DFT results

Task: estimate the MACE-MPA-0 (machine-learned potential) result for magnesium copper oxide (MgCuO2) (No. 8).
Answer: ΔHf -1.63 eV/atom

Task: estimate the GW (G0W0@PBE) result for SnSi4Ge5 (No. 82).
Answer: calculated Eg 0.91 eV

Task: estimate the HSE06@PBE result for α-LiFeO2-type InLiO2 (+1.2% biaxial strain in the (100) plane).
Answer: calculated minimum direct energy gap 3.969 eV

Task: estimate the PBE result for MgZnO2 (Pmn21) (+1.6% biaxial strain in the (001) plane).
Answer: ε(0) 8.1

Q: What does PET-OMAD-S (machine-learned potential) give for magnesium thallium hydride (MgTlH3) (No. 221) (+1% biaxial strain in the (110) plane)?
A: The volume is 12.7 Å3/atom.

Q: What does PBEsol give for scandium gallium arsenide (ScGaAs2) (No. 156) (remark: doubtful)?
A: The mean clamped-ion dielectric constant is 12.23 and the zero-frequency electronic refractive index (directional average) is 3.497.

Task: estimate the GFN1-xTB (tight binding) result for Ga5NP3As (Cm).
Answer: volume 20.7 Å3/atom

Q: What does PBE give for SnGeSi2O8 (No. 10) (+2% uniaxial strain along [010]) (remark: without LO-TO splitting)?
A: The highest optical phonon frequency at Γ is 863 cm-1.

Q: What does PBE+U give for strontium cadmium manganese oxide (Sr3CdMn4O8) (No. 47)?
A: The net magnetization is 1.10 Bohr magnetons per atom.

Task: estimate the PBEsol result for FeGeSi (No. 46).
Answer: net magnetization 0.36 Bohr magnetons per atom

Task: estimate the PBEsol result for beryllium lead arsenide (BePbAs2) (No. 160).
Answer: ΔHf 0.08 eV/atom

Q: What does HSE06@PBE give for YAs3O8 (Cm)?
A: The calculated minimum direct energy gap is 3.084 eV.

Task: estimate the PBE result for Al3B2P3Sb2 (R3m) (at 4 GPa).
Answer: a-axis length 3.730 Å, c 47.60 Å, D_calc 3.813 g cm⁻³ and mean nearest-neighbour distance 2.244 Å

Q: What does LDA give for lithium hydride (LiH) (No. 225) (+2% uniaxial strain along [111], other dimensions held)?
A: The E_strain is 0.827 meV atom⁻¹ and the applied uniaxial stress (σ > 0 for tension) is 2.152 GPa.

Q: What does LDA (VWN) give for sodium lanthanum zirconium oxide (NaLaZr2O6) (No. 225) (remark: doubtful: it includes the strain energy of another functional's geometry)?
A: The E − E(Cm) is 112.0 meV atom⁻¹.

Q: What does r2SCAN+D3(BJ) give for cubic Ag2O?
A: The volume is 17.6 Å3/atom.
As measured, Ag2O (Pn-3m) has a volume of 17.50 Å³/atom (diffraction).

Task: estimate the SevenNet-l3i5 (machine-learned potential) result for L10 ZnPt.
Answer: lowest zone-centre optic mode frequency (negative when imaginary) 136.0 cm-1

Task: estimate the PBE result for calcium fluoride (CaF2) (No. 225) (remark: without LO-TO splitting).
Answer: highest optical phonon frequency at Γ 304 cm-1
Measurements on CaF2 (Fm-3m) find a highest zone-centre phonon of 320 cm⁻¹ (fluorite, Raman spectroscopy).

Task: estimate the PET-OMat-S (machine-learned potential) result for orthorhombic TiLaO3.
Answer: volume 12.6 Å3/atom
When TiLaO3 (Pnma) is measured, the volume is 12.52 Å³/atom (diffraction).

Task: estimate the PBEsol result for aluminum indium oxide (AlInO3) (No. 161) (remark: doubtful: it includes the strain energy of another functional's geometry).
Answer: ΔHf -2.32 eV/atom

Task: estimate the PBEsol result for Ga3PAs2 (No. 156) (on the lattice of Al3PAs2).
Answer: calculated Eg 0.49 eV

Task: estimate the r2SCAN result for a nanosheet of CrAgP2Se6 (+3.6% uniaxial strain in its plane, at right angles to a shortest lattice vector).
Answer: ionization energy 5.63 eV

Task: estimate the PBEsol result for magnesium vanadium nitride (Mg4VN4) (No. 215) (spins alternating (001) planes) (remark: doubtful).
Answer: average DOS within approximately ±0.4 eV of the Fermi level 0.344 states/eV per atom

Q: What does SevenNet-l3i5 (machine-learned potential) give for cerium titanium aluminum oxide (Ce2TiAlO6) (No. 123)?
A: The Hill shear modulus is 93.03 GPa, the VRH-averaged elastic modulus E is 238.9 GPa, the C11 is 316.6 GPa, the C12 is 123.7 GPa, the C13 is 119.2 GPa and the C33 is 302.3 GPa.

Task: estimate the PBE+D3 result for cesium lithium bismuth bromide (Cs2LiBiBr6) (No. 225) (+1% uniaxial strain along [111], other dimensions held) (remark: doubtful).
Answer: effective mass of electrons 0.49 m_e

Task: estimate the LDA result for 1T-PtSe2 (P-3m1) (-2.4% uniaxial strain along [1-100]).
Answer: volume 20.0 Å3/atom
Experiment gives unstrained PtSe2 (P-3m1) a volume of 20.18 Å³/atom (diffraction).

Task: estimate the r2SCAN result for barium bismuth tantalum oxide (Ba2BiTaO6) (No. 14).
Answer: volume 15.7 Å3/atom

Task: estimate the MS2 result for Al8As7P (Pmm2).
Answer: harmonic mean of the directional hole effective masses 0.294 m_e

Q: What does PBE give for indium phosphide (InP) (-2% biaxial strain in the (001) plane)?
A: The calculated minimum direct energy gap is 0.454 eV.
When unstrained InP (F-43m) is measured, the band gap is 1.34 eV (298 K).

Task: estimate the vdW-DF-cx result for MgGePBi (R3m) (on the lattice of MgGePSb) (remark: doubtful).
Answer: average Fermi velocity 3.624 10⁵ m/s

Task: estimate the r2SCAN result for Zr3CN2 (No. 12) (on the lattice of Ti3CN2).
Answer: mean nearest-neighbour distance 2.125 Å and mean bond length between the Zr site and its 6 nearest neighbours 2.135 Å

Task: estimate the PBE result for manganese aluminum gallium carbide (Mn6AlGaC2) (No. 225) (spins alternating (111) planes).
Answer: net magnetization 0.00 Bohr magnetons per atom